Calculated properties

crystal & space group & system & functional & atomic volume [Å³/atom] & lab value \\
\hline
Ta₂Se & P4/nmm, No. 129 & -1% biaxial strain in the (001) plane & r2SCAN+D3(BJ) & 18.5 & unstrained Ta2Se (P4/nmm): volume 18.67 Å³/atom (diffraction) \\